Simulation summary

DFT-PBE run on zinc-blende GaN (110) surface, t_film = 4.8 Å finished: electron affinity = 4.09 eV [experimental value: GaN (P63mc): electron affinity 4 eV]
DFT-r2SCAN run on L21 CrCo2Si, Mn incorporated on the Cr sublattice, sublattice concentration 1/8 finished: substitution energy = -0.76 eV
DFT-PBEsol run on rhombohedral VCo2Ni (R-3m, No. 166) finished: formation energy = -0.24 eV per atom
TPSS run on rhombohedral Li2AuAgCd4 (R3m, No. 160), neutral missing Cd atom (next to 1 Ag, 1 Au and 6 Li), 32-site supercell finished: density of states within about 0.4 eV of the Fermi level = 0.302 states/eV per atom
DFT-PBEsol run on cubic Pt3Au (111) surface (Pm-3m, No. 221), t_film = 4.6 Å (remark: doubtful) finished: density of states within about 0.2 eV of the Fermi level = 1.531 states/eV per atom
DFT (LDA) run on cubic Cu (311) surface (Fm-3m, No. 225), t_film = 8.5 Å finished: mean distance to the nearest neighbour = 2.428 Å, distance between the film's outermost nuclei = 7.234 Å, shortest distance between two atoms = 2.410 Å
DFT-PBE run on CdTeMoO6 (P-421m) (remark: doubtful: it includes the strain energy of another functional's geometry) finished: formation energy = -1.43 eV per atom
DFT-PBEsol run on orthorhombic Li3AgAuF5 (Imm2, No. 44) finished: density = 6.755 g/cm³, mean distance to the nearest neighbour = 2.029 Å, lattice constant a = 2.870 Å, lattice constant b = 4.003 Å, lattice constant c = 18.00 Å, mean distance from Ag to its 6 nearest neighbours = 2.570 Å
DFT-PBE run on Zr4S4TeSe3, sheet finished: electron affinity = 5.08 eV
rVV10 run on WMoTeSe3 (Cm), neutral Te-on-Mo antisite (next to 5 Se and 1 Te), 24-atom cell finished: mean outward shift of the defect site's first shell of neighbours = 0.228 Å, largest shift of a host atom = 0.373 Å
HSEsol run on orthorhombic Hg2ZnTe3 (010) surface (Imm2, No. 44), t_film = 20.6 Å finished: ionization potential = 5.51 eV
DFT-r2SCAN run on TaWS4, isolated sheet finished: work function = 6.00 eV
DFT-PBEsol run on ScAlO3 (R3c), (11-20) surface, 10.1 Å film finished: ionization potential = 6.68 eV
DFT-PBE run on rhombohedral HfNbCN (11-20) surface (R3m, No. 160), t_film = 8.0 Å finished: work function = 3.43 eV
DFT-PBE run on hexagonal RhCo (11-20) surface (P-6m2, No. 187), t_film = 9.2 Å finished: net magnetic moment = 1.33 μB per atom
MACE-MPA-0 (machine-learned potential) run on fluorite-type PtAl2 (Fm-3m) finished: volume = 17.4 Å³ per atom [experimental value: volume 17.20 Å³/atom (diffraction)]
HSE06@PBE run on Mg2SiGeO6 (Cm) finished: theoretical band gap = 5.35 eV
vdW-DF-cx run on TaNbN2 (Cmc21), (110) surface, 8.2 Å film (remark: doubtful: it includes the strain energy of another functional's geometry) finished: surface energy = 3.52 J/m²
DFT-HSE06 run on trigonal CdZnTe2 (11-20) surface (P3m1, No. 156), t_film = 8.8 Å finished: electron affinity = 3.19 eV
DFT-PBE run on rhombohedral InGaAsSb (11-20) surface (R3m, No. 160), t_film = 8.6 Å finished: theoretical smallest direct gap = 0.825 eV
PBE+D3(BJ) run on monoclinic SnGeSSe3 (Cm, No. 8), isolated sheet, 2 layers thick (remark: doubtful) finished: electron affinity = 5.65 eV
DFT-PBEsol run on hexagonal RuIr (P-6m2, No. 187) finished: lattice constant a = 2.706 Å, lattice constant c = 4.316 Å, density = 17.80 g/cm³, mean distance to the nearest neighbour = 2.664 Å, shortest distance between two atoms = 2.664 Å
DFT-PBEsol run on monoclinic SnSi3CGe3 (010) surface (Cm, No. 8), t_film = 9.5 Å finished: work function = 4.60 eV
DFT-PBE run on rhombohedral Ga7Te10 (R32, No. 155) finished: lattice constant a = 14.71 Å, lattice constant c = 18.16 Å [experimental value: a = 14.323, c = 17.855 Å (diffraction)]